Calculated properties

Calculations on Al₃B₅N₅As₃ [P3m1, trigonal] with r2SCAN+rVV10 yield a cell parameter a of 2.801 Å, a lattice constant c of 26.44 Å, a crystallographic density Dx of 3.972 g/cc and an average nearest-neighbor distance of 1.892 Å.

Calculations on Ge₅SnS₅Se [P3m1, trigonal] (pressure: 3 GPa) with DFT (PBEsol) yield a cell parameter a of 3.776 Å, a lattice constant c of 18.77 Å, a crystallographic density Dx of 5.167 g/cc, an average nearest-neighbor distance of 2.624 Å, a shortest S–neighbor distance in the first coordination shell of 2.585 Å and a maximum first-shell bond length around sulfur of 2.750 Å.

Calculations on Ni₄Au₃ [I4/mmm, tetragonal] (ferromagnetic order) with r2SCAN meta-GGA yield a cell parameter a of 2.784 Å, a lattice constant c of 24.55 Å, a crystallographic density Dx of 14.41 g/cc and an average nearest-neighbor distance of 2.517 Å.

Calculations on CrFe₅Al₄ [P4/mmm, tetragonal] with DFT (PBEsol) yield a cell parameter a of 2.811 Å, a lattice constant c of 14.26 Å, a crystallographic density Dx of 6.472 g/cc, an average nearest-neighbor distance of 2.427 Å, a shortest Al–neighbor distance in the first coordination shell of 2.437 Å and a maximum first-shell bond length around aluminum of 2.850 Å.

With HSE06+D3, we obtain for C5H5ClIN [P21/m] (-2.25% uniaxial strain along [001]) a cell parameter a of 6.986 Å, a unit-cell edge length b of 6.607 Å, a lattice constant c of 8.306 Å, a crystallographic density Dx of 2.143 g/cc, an average nearest-neighbor distance of 1.242 Å and a shortest N–neighbor distance in the first coordination shell of 1.047 Å.

With r2SCAN meta-GGA, we obtain for NiRh₂Al₃ [P3̄m1, trigonal] a cell parameter a of 4.167 Å, a lattice constant c of 5.119 Å, a crystallographic density Dx of 7.451 g/cc and an average nearest-neighbor distance of 2.531 Å.

With DFT (PBEsol), we obtain for FeAlSn [I4mm, tetragonal] (+1.5% equibiaxial strain in (001)) a cell parameter a of 3.326 Å, a lattice constant c of 8.361 Å, a crystallographic density Dx of 7.237 g/cc, an average nearest-neighbor distance of 2.623 Å, a shortest Fe–neighbor distance in the first coordination shell of 2.638 Å and a maximum first-shell bond length around iron of 3.326 Å.

With r2SCAN+rVV10, we obtain for Ni₃GeTe₂ [P6₃/mmc, hexagonal] a cell parameter a of 3.907 Å, a lattice constant c of 16.42 Å, a crystallographic density Dx of 7.710 g/cc and an average nearest-neighbor distance of 2.466 Å. Experimentally, it has a = 3.911, c = 16.02 Å (hexagonal) and a density of 7.89 g/cm³ (hexagonal, X-ray density).

Calculations on Ag₂Au₃In [C2, monoclinic] with DFT (PBEsol) yield a cell parameter a of 8.780 Å, a unit-cell edge length b of 5.024 Å, a lattice constant c of 5.542 Å, a crystallographic density Dx of 14.61 g/cc, an average nearest-neighbor distance of 2.875 Å and a β (conventional cell) of 121.1 deg.

Calculations on HfPtNi₄ [F4̄3m, cubic] with r2SCAN meta-GGA yield a cell parameter a of 6.694 Å, a crystallographic density Dx of 13.47 g/cc, an average nearest-neighbor distance of 2.493 Å, a shortest Hf–neighbor distance in the first coordination shell of 2.777 Å and a maximum first-shell bond length around hafnium of 2.899 Å.

With r2SCAN meta-GGA, we obtain for VAg₅ [P2/m, monoclinic] (pressure: 6 GPa) a cell parameter a of 4.084 Å, a unit-cell edge length b of 3.996 Å, a lattice constant c of 6.350 Å, a crystallographic density Dx of 9.987 g/cc, an average nearest-neighbor distance of 2.822 Å and a shortest V–neighbor distance in the first coordination shell of 2.825 Å.

With r2SCAN meta-GGA, we obtain for Zr3Ga4 [Immm] (+1% biaxial strain in the (001) plane) a cell parameter a of 3.860 Å, a unit-cell edge length b of 3.949 Å, a lattice constant c of 17.38 Å, a crystallographic density Dx of 6.927 g/cc, an average nearest-neighbor distance of 2.593 Å and a shortest Zr–neighbor distance in the first coordination shell of 2.795 Å.

With HSE06 hybrid DFT, we obtain for Cd₆S₂Se₃Te [Cm, monoclinic] (-0.8% equibiaxial strain in (001)) a cell parameter a of 15.89 Å, a unit-cell edge length b of 4.300 Å, a lattice constant c of 10.40 Å, a crystallographic density Dx of 5.342 g/cc, an average nearest-neighbor distance of 2.607 Å and a shortest Se–neighbor distance in the first coordination shell of 2.625 Å.

Calculations on Nb₂Ni₂Zn₃ [C2/m, monoclinic] (uniaxial strain ε = +1% along [010]) with r2SCAN meta-GGA yield a cell parameter a of 8.666 Å, a unit-cell edge length b of 3.967 Å, a lattice constant c of 6.149 Å, a crystallographic density Dx of 8.440 g/cc, an average nearest-neighbor distance of 2.439 Å and a shortest Ni–neighbor distance in the first coordination shell of 2.403 Å.

With DFT (PBEsol), we obtain for VAu₂ [Cmcm, orthorhombic] (+3.6% equibiaxial strain in (010)) a cell parameter a of 8.720 Å, a unit-cell edge length b of 4.672 Å, a lattice constant c of 4.950 Å, a crystallographic density Dx of 14.65 g/cc, an average nearest-neighbor distance of 2.728 Å and a shortest Au–neighbor distance in the first coordination shell of 2.728 Å. Experiment gives VAu2 (Cmcm) a = 8.482, b = 4.81, c = 4.684 Å (diffraction, on the paper's own axes).

Calculations on Ca₂Ni₆SnC [R3̄m, rhombohedral] (+1.2% equibiaxial strain in (0001)) with r2SCAN meta-GGA yield a cell parameter a of 5.409 Å, a lattice constant c of 17.98 Å, a crystallographic density Dx of 6.158 g/cc, an average nearest-neighbor distance of 2.159 Å, a shortest C–neighbor distance in the first coordination shell of 1.893 Å and a maximum first-shell bond length around carbon of 1.893 Å.

With r2SCAN meta-GGA, we obtain for Mg₂La₃Sn [Cmmm, orthorhombic] (uniaxial strain ε = -1.2% along [010]) a cell parameter a of 5.338 Å, a unit-cell edge length b of 15.99 Å, a lattice constant c of 4.349 Å, a crystallographic density Dx of 5.223 g/cc, an average nearest-neighbor distance of 3.390 Å and a shortest La–neighbor distance in the first coordination shell of 3.368 Å.

With r2SCAN meta-GGA, we obtain for RbUO₃Cl [P2₁/m, monoclinic] a cell parameter a of 7.402 Å, a unit-cell edge length b of 4.121 Å, a lattice constant c of 8.634 Å, a crystallographic density Dx of 5.303 g/cc, an average nearest-neighbor distance of 2.247 Å and a β (conventional cell) of 104.6 deg. In experiments on RbUO3Cl (P21/m), a = 7.36, b = 4.113, c = 8.556 Å (single crystal, 296 K, single-crystal X-ray diffraction, on the paper's own axes).

With r2SCAN meta-GGA, we obtain for GeSi₈C₃ [P3m1, trigonal] a cell parameter a of 3.427 Å, a lattice constant c of 17.67 Å, a crystallographic density Dx of 3.080 g/cc and an average nearest-neighbor distance of 2.042 Å.

With DFT (PBEsol), we obtain for AlIn₃S₄ [Pm, monoclinic] a cell parameter a of 4.457 Å, a unit-cell edge length b of 3.848 Å, a lattice constant c of 10.45 Å, a crystallographic density Dx of 4.631 g/cc and an average nearest-neighbor distance of 2.443 Å.

With DFT (PBEsol), we obtain for Li₃YBi₂ [P3̄m1, trigonal] a cell parameter a of 4.598 Å, a lattice constant c of 7.176 Å, a crystallographic density Dx of 6.668 g/cc and an average nearest-neighbor distance of 2.845 Å.

With HSE06 hybrid DFT, we obtain for CsRb3P2Br10 [Pmm2] a cell parameter a of 7.954 Å, a unit-cell edge length b of 7.984 Å, a lattice constant c of 9.553 Å, a crystallographic density Dx of 3.422 g/cc, an average nearest-neighbor distance of 2.774 Å and a shortest Rb–neighbor distance in the first coordination shell of 3.656 Å.

Calculations on LuPt₅ [P6/mmm, hexagonal] with r2SCAN meta-GGA yield a cell parameter a of 5.274 Å, a lattice constant c of 4.450 Å, a crystallographic density Dx of 17.82 g/cc and an average nearest-neighbor distance of 2.725 Å.

Calculations on Zr3TiSb2As2 [P-6m2] with r2SCAN meta-GGA yield a cell parameter a of 3.892 Å, a lattice constant c of 26.36 Å, a crystallographic density Dx of 6.869 g/cc and an average nearest-neighbor distance of 2.716 Å.

With r2SCAN+rVV10, we obtain for Sn3Se2Te [P-3m1] (started as P-3m1) a cell parameter a of 4.325 Å, a lattice constant c of 10.54 Å, a crystallographic density Dx of 6.242 g/cc, an average nearest-neighbor distance of 3.031 Å and a shortest Sn–X distance (X any atom) of 3.009 Å.

Calculations on TaNb₂W₄Mo [R3̄m, rhombohedral] with r2SCAN meta-GGA yield a cell parameter a of 4.545 Å, a lattice constant c of 22.17 Å, a crystallographic density Dx of 15.05 g/cc and an average nearest-neighbor distance of 2.718 Å.

Calculations on CoPd5Ni6 [Pmm2] with DFT (PBEsol) yield a cell parameter a of 2.618 Å, a unit-cell edge length b of 4.204 Å, a lattice constant c of 13.45 Å, a crystallographic density Dx of 10.58 g/cc and an average nearest-neighbor distance of 2.502 Å.

Calculations on Mg5Zr4 [I4/mmm] (-1% biaxial strain in the (110) plane) with r2SCAN meta-GGA yield a cell parameter a of 9.815 Å, a lattice constant c of 4.212 Å, a crystallographic density Dx of 3.982 g/cc, an average nearest-neighbor distance of 3.073 Å, a shortest Zr–neighbor distance in the first coordination shell of 3.057 Å and a maximum first-shell bond length around zirconium of 3.328 Å.

With r2SCAN+rVV10, we obtain for β-stannous selenide (pressure: 0.5 GPa) a cell parameter a of 4.235 Å, a unit-cell edge length b of 11.71 Å, a lattice constant c of 4.210 Å, a crystallographic density Dx of 6.288 g/cc, an average nearest-neighbor distance of 2.702 Å and a shortest Se–neighbor distance in the first coordination shell of 2.702 Å. In experiments on SnSe (orthorhombic distorted rock salt, Pnma) at ambient pressure, the density is 6.18 g/cm³ (300 K).

Calculations on W3MoO12 [Pmm2] (+1% biaxial strain in the (010) plane) with r2SCAN meta-GGA yield a cell parameter a of 5.364 Å, a unit-cell edge length b of 10.54 Å, a lattice constant c of 4.019 Å, a crystallographic density Dx of 6.134 g/cc, an average nearest-neighbor distance of 1.820 Å and a shortest Mo–neighbor distance in the first coordination shell of 1.707 Å.

With r2SCAN meta-GGA, we obtain for LuCo [Cmcm] a cell parameter a of 3.971 Å, a unit-cell edge length b of 9.858 Å, a lattice constant c of 3.768 Å, a crystallographic density Dx of 10.53 g/cc, an average nearest-neighbor distance of 2.507 Å and a shortest Co–X distance (X any atom) of 2.195 Å.

With r2SCAN+rVV10, we obtain for Tl₃AsSeS₂ [Cm, monoclinic] a cell parameter a of 7.135 Å, a unit-cell edge length b of 10.10 Å, a lattice constant c of 6.007 Å, a crystallographic density Dx of 7.197 g/cc, an average nearest-neighbor distance of 2.603 Å and a β (conventional cell) of 117.6 deg.